First-principles data

Calculations on a (11-1)-oriented surface of Li3WO5H [P-1] with r2SCAN yield an ionization potential (IP) of 6.86 eV.
Calculations on a (041)-oriented surface of Co4YSi [Cmmm] with r2SCAN yield a WF of 3.95 eV.
Calculations on a (110)-oriented surface of Os3HfB [Pm-3m] with PBEsol yield a WF of 4.82 eV.
With r2SCAN, we obtain for Ir2U [P63/mmc] a D_calc of 19.26 g/cm³, a formation energy with respect to competing phases of 59 meV per atom, a cohesive energy of the solid of 7.19 eV per atom and a N(EF) of 0.95 per eV per atom. Experiment gives Ir2U (MgCu2 type (C15), Fd-3m) a density of 19.62 g/cm³ (293 K, X-ray powder diffraction).
Calculations on K4LiSn2N3 [P1] with r2SCAN yield a net magnetic moment μ of 0.00 μ_B/atom.
Calculations on K2Cd4MnO16ClH8 [P21] with r2SCAN yield a D_calc of 3.66 g/cm³, a formation energy with respect to competing phases of 29 meV per atom and a cohesive energy of the solid of 3.47 eV per atom.
With HSE06, we obtain for Fe2Mg5O8 [P-3m1] a formation energy of -2.40 eV per atom.
Calculations on AgMoBaP3 [P4/mmm] with r2SCAN yield a net magnetic moment μ of 0.00 μ_B/atom.
Calculations on the (111) surface of NbMnSi [Pnma] with r2SCAN yield a WF of 3.97 eV.
Calculations on Li4O [Pmmn] with r2SCAN (remark: the magnetic order is undecided) yield a net magnetic moment μ of 0.01 μ_B/atom.
With r2SCAN, we obtain for diopside-type MgCaGe2O6 a D_calc of 4.28 g/cm³, a formation energy with respect to competing phases of -18 meV per atom and a cohesive energy of the solid of 5.32 eV per atom.
With G₀W₀@HSE06 with spin-orbit coupling, we obtain for 4H-Ge [P63/mmc] a signed inversion gap at the G0W0 level (negative when bands are inverted) of 0.60 eV, a G₀W₀ margin of the topological class of 0.60 eV and a lasting inversion energy from one-shot GW of 0.60 eV.
With r2SCAN, we obtain for CoFe3As4 [Pm] a cell volume per atom of 13.9 Å3/atom.
Calculations on Bi4RhCo3 [P-3m1] with r2SCAN+rVV10 yield a formation energy of 0.14 eV per atom.
Calculations on a (11-1)-oriented surface of InCdNaSb2 [P2/m] with r2SCAN+rVV10 yield a surface energy of 0.38 J/m^2.
With r2SCAN, we obtain for a (210)-oriented surface of MnNb2 [P42/mnm] a surface energy of 2.48 J/m^2.
Calculations on Hf3LaAs4 [Pmmn] with r2SCAN+rVV10 yield a calculated Eg of 0.00 eV.
With r2SCAN, we obtain for Co13Fe2 [P-1] a largest site-resolved magnetic moment of 2.91 μB, a saturation magnetization of 2.08 T, a magnitude of the spin polarization at the Fermi level of 61 % and an energy gain of the FM state over the most stable alternative spin configuration of 81 meV per magnetic atom.
Calculations on Tm2BaO4 [Pnma] with r2SCAN (remark: 4f moments left out) yield a net magnetic moment μ of 0.00 μ_B/atom.
With r2SCAN+rVV10, we obtain for Fe2KSe3 [Cmcm] a largest site-resolved magnetic moment of 3.17 μB, a saturation magnetization of 0.00 T and an energy gain of the FM state over the most stable alternative spin configuration of -485 meV per magnetic atom. As measured, it has an ordered moment of 2.1 μB (for Fe, 5 K, neutron powder diffraction).
With r2SCAN, we obtain for Ba2Cu2Se3 [C2] a formation energy of -1.39 eV per atom.
Calculations on YMnSi [P4/nmm] with r2SCAN yield a K0 of 86 GPa.
With r2SCAN, we obtain for ZnY2S4 [Pnma] a modulus of elasticity in shear of 29 GPa and an elastic modulus (E) of 78 GPa.
Calculations on BeCN2 [Cmc21] with derived from r2SCAN and from AFQMC on cohesion (with the RPA's size correction) yield an AFQMC cohesive energy per unit volume of 0.762 eV/Å³.